Calculated properties

KLiSO₄ (Pna2₁, orthorhombic), compare: mixture / LDA / DFT-LDA atomic volume: 12.99 Å3/atom / energy of formation ΔEf (DFT-LDA): -2.203 eV per atom [measured: KLiSO4 (P63): volume = 14.12 Å³/atom (diffraction)]
SbB₃O₆ (C2, monoclinic) / r2SCANh / static εr: 10